Simulation summary

Formula, Space group, System, Method, Result, experimental value
MgZrRuIn, P4mm, +3% uniaxial deformation along [110], PBEsol, mean transverse strain ε_trans -1.098 %, -
RhCo2Ni, P3m1, -, PET-OMat-S (machine-learned potential), mean atomic volume 11.8 Å^3/atom, -
NaCl-type terbium nitride, -, -0.8% uniaxial deformation along [111], PET-OMat-S (machine-learned potential), elastic strain energy 0.837 meV atom⁻¹; uniaxial stress σ (positive in tension) -2.236 GPa, -
sodium nitrite (NaNO2), Imm2, +1% uniaxial deformation along [010], PBE+D3, theoretical electronic band gap 2.44 eV, "unstrained NaNO2 (Imm2): optical gap 3.22 eV (77 K, optical absorption onset)"
delta′-dititanium nitride, -, "-2.4% biaxial strain in (001), no Poisson relaxation", WC, theoretical electronic band gap 0.00 eV, -
PbSe, P63/mmc, -, LDA, hole eff. mass (directional harmonic avg.) 0.209 mₑ, "PbSe (halite, Fm-3m): hole mass 0.34 m_e"
GeBiIn3Te7, P3m1, -, rVV10, mean atomic volume 32.6 Å^3/atom, -
TaReSe4, P-6m2, -, LDA+SOC, DOS within ~0.2 eV of EF 0.766 states/eV per atom, -